Calculated properties

We ran GW (G0W0@LDA) on ZrSnO$_{4}$ (space group Cmmm) (-3% biaxial strain in the (010) plane) and found that its computed direct band gap is 4.450 eV.
We ran DFT-HSE06 on In$_{2}$GaAlAs$_{4}$ (space group Pmm2) (-2.4% biaxial strain in the (100) plane) and found that its computed direct band gap is 1.149 eV.
When high tridymite (SiO$_{2}$) is calculated with PBE+D3(BJ), the computed direct band gap is 5.429 eV. Measurements on SiO2 (P42/mnm) find an optical gap of 8.75 eV (single crystal, 290 K, optical absorption threshold).
We ran rev-vdW-DF2 on beta-BiI (space group C2/m) (+1% biaxial strain in the (100) plane, other dimensions held) and found that its computed direct band gap is 0.502 eV. Experimentally, BiI (C2/m) has a band gap of 0.14 eV (ARPES on cleaved).
We ran DFT-r2SCAN on zinc-blende CdS (space group F-43m) (+2% uniaxial strain along [001], other dimensions held) and found that its computed direct band gap is 1.451 eV. Experiment gives unstrained CdS (zincblende, F-43m) a band gap of 2.4 eV (300 K, direct).
When zinc-blende GaAs (space group F$\bar{4}$3m) is calculated with DFT-HSE06, the computed direct band gap is 1.417 eV. Experimentally, it has a band gap of 1.43 eV (bulk).
When c-ZrO$_{2}$ is calculated with DFT-PBE, the computed direct band gap is 3.783 eV. When ZrO2 (monoclinic, P21/c) is measured, the smallest direct gap is 5.3 eV (electron energy loss spectroscopy).
We ran PBE+D3 on LiC (space group Immm) (+1.2% biaxial strain in the (001) plane) and found that its computed direct band gap is 3.602 eV.
We ran HSEsol on alpha-PbO2-type SnO$_{2}$ (space group Pbcn) and found that its computed direct band gap is 2.946 eV. When SnO2 (Pbcn) is measured, the band gap is 3.74 eV (film, optical transmission).
When Hf$_{2}$ZrSi$_{3}$N$_{8}$ (space group P1) (+2% biaxial strain in the (010) plane, other dimensions held) is calculated with DFT-PBEsol, the computed direct band gap is 2.549 eV.
We ran DFT (LDA) on YTaO$_{4}$ (space group P$\bar{4}$m2) and found that its computed direct band gap is 2.675 eV. When YTaO4 (C2/c) is measured, the optical gap is 5.0 eV (single crystal, absorption edge from Tauc plots of polarized transmittance).
When SnGeO$_{4}$ (space group P2/c) (-1% biaxial strain in the (001) plane) is calculated with HSE06@PBE, the computed direct band gap is 2.994 eV.
We ran optB88-vdW on PbSb$_{2}$Te$_{4}$ (space group R$\bar{3}$m) (+4.5% biaxial strain in the (0001) plane, other dimensions held) and found that its computed direct band gap is 0.330 eV.
We ran PBEsol+D3(BJ) on In$_{3}$GaSe$_{4}$ (space group P3m1) (+1.8% shear strain between [1-100] and [0001]) and found that its computed direct band gap is 0.238 eV.
We ran HSE06@PBE on Ru$_{4}$Ge$_{3}$Si (space group R3) (-1.5% biaxial strain in the (0001) plane) (remark: doubtful: the k-points may have missed a band edge, or a crossing of bands) and found that its computed direct band gap is 0.437 eV.
We ran HSE06@PBE on Al$_{6}$P$_{5}$N (space group P31m) (+2.4% biaxial strain in the (0001) plane) and found that its computed direct band gap is 2.280 eV.
We ran DFT-HSE06 on Sc$_{2}$In$_{3}$Al$_{3}$N$_{8}$ (space group Cmm2) and found that its computed direct band gap is 2.628 eV.
When LuNbO$_{4}$ (space group P$\bar{4}$m2) (at 5 GPa) is calculated with DFT-HSE06, the computed direct band gap is 3.518 eV.
When In2GaAlS6 (space group P-6m2) is calculated with DFT-PBEsol, the computed direct band gap is 0.380 eV.
We ran DFT-PBEsol on γ-CuBr (space group F$\bar{4}$3m) and found that its computed direct band gap is 0.439 eV. Experiment gives it a band gap of 2.94 eV (cubic, 300 K, direct).
We ran DFT-PBE on K$_{2}$BiNbO$_{6}$ (space group Fm$\bar{3}$m) and found that its computed direct band gap is 0.544 eV.
When α-Hg2MoO4 (space group C2/c) is calculated with PBE0@PBE, the computed direct band gap is 3.382 eV.
We ran DFT-PBEsol on AlTaO$_{4}$ (space group Pbcn) (-1% biaxial strain in the (010) plane) and found that its computed direct band gap is 3.316 eV.
We ran HSE06@PBE on 8H-SiC (-0.75% biaxial strain in the (0001) plane) and found that its computed direct band gap is 3.900 eV. When unstrained SiC (3C, F-43m) is measured, the smallest direct gap is 5.8 eV (X5v-X1c critical point transition, assigned with band calculation, reflectivity).
We ran PBE0@PBE on MgZnO$_{2}$ (space group P4/mmm) (-3% biaxial strain in the (001) plane) and found that its computed direct band gap is 5.466 eV. Experimentally, MgZnO2 (alloy, P63mc) has a band gap of 4.5 eV (film).
We ran HSE06@PBE on LuTaO$_{4}$ (space group P$\bar{4}$m2) (at 4.5 GPa) and found that its computed direct band gap is 5.177 eV.
We ran HSE06@PBE on Ga$_{2}$BP$_{3}$ (space group Imm2) (+3% biaxial strain in the (001) plane, other dimensions held) and found that its computed direct band gap is 1.967 eV.
We ran HSE06@PBE on LiNO₃ (space group R3̄c, #167) and found that its computed direct band gap is 5.524 eV.
When Zn$_{3}$S$_{2}$Se (space group Imm2) is calculated with PBE+D3(BJ), the computed direct band gap is 1.819 eV.
We ran rev-vdW-DF2 on WS$_{3}$ (space group P$\bar{4}$2$_{1}$m) and found that its computed direct band gap is 1.008 eV.
We ran HSE06@PBE on m-HfO$_{2}$ (+2.4% biaxial strain in the (001) plane, other dimensions held) and found that its computed direct band gap is 5.932 eV. In experiments on unstrained HfO2 (monoclinic, P21/c), the smallest direct gap is 5.61 eV (powder, 300 K, diffuse reflectance).
We ran DFT-PBEsol on YScTa$_{2}$O$_{8}$ (space group P2) (+2% uniaxial strain along [010], other dimensions held) and found that its computed direct band gap is 4.111 eV.